Calculated properties

MACE-MPA-0 (machine-learned potential) gives Heusler MnCo2Si in Fm-3m a mean atomic volume of 11.0 Å3/atom. In the lab, it shows a volume of 11.09 Å³/atom (diffraction).
PET-OMat-S (machine-learned potential) gives Sn<sub>5</sub>Co<sub>2</sub>LuLa<sub>3</sub> in Cm a mean atomic volume of 25.4 Å3/atom.